Calculated properties

Calculations on YInO3 in Pnma with HSE06 yield a calculated Eg of 4.28 eV. In the lab, YInO3 (P63cm) shows a band gap of 3.8 eV (powder, diffuse reflectance edge).
With HSE06, we obtain for AgAlO2 in I-42d a calculated Eg of 2.32 eV. Experimentally, AgAlO2 (β, cristobalite type) has a band gap of 2.83 eV.
Calculations on BaLi2AlS4 in I222 with r2SCAN+SOC yield a calculated Eg of 0.00 eV.
With evGW0@r2SCAN, we obtain for B5P2AsBi2 in C2 (at 20 GPa) a calculated Eg of 1.53 eV.
Calculations on Mg3GeO in Pm-3m with HSE06 yield a calculated Eg of 0.00 eV.
With r2SCAN, we obtain for PtSeO4 in I-4 (remark: doubtful: two programs disagree under PBEsol) a calculated Eg of 1.66 eV.
Calculations on Ba4Y3LuO10 in Cm ((010) plane strained biaxially by -3%) with DSH+SOC yield a calculated Eg of 5.38 eV.
With GLLB-SC, we obtain for SnZrCl6 in R-3 a calculated Eg of 3.89 eV.
With PBEsol, we obtain for YSc2InN in P4/mmm (+1.5% strain along [110], no Poisson relaxation) a calculated Eg of 0.00 eV.
Calculations on BaSeSO6 in R3 ((0001) plane strained biaxially by +0.8%) with LDA yield a calculated Eg of 3.94 eV.
Calculations on Sr2Ca2Zn2BiAs3 in Cm with r2SCAN+D3(BJ)-ATM yield a calculated Eg of 0.69 eV.
With HSE06, we obtain for Hf6ZrTiPd4 in I4mm a calculated Eg of 0.00 eV.
Calculations on Mg2Cd2HgTe5 in R3m with HSEsol+SOC yield a calculated Eg of 0.99 eV.
With r2SCAN, we obtain for Cr2AlB2 in Cmmm a calculated Eg of 0.00 eV.
Calculations on PbBiVO5 in P-1 (-0.5% uniaxial strain along [001]) with r2SCAN+SOC yield a calculated Eg of 2.97 eV.
Calculations on half-Heusler NbRhSn (+1.5% strain along [111], no Poisson relaxation) with evGW0@r2SCAN yield a calculated Eg of 0.98 eV.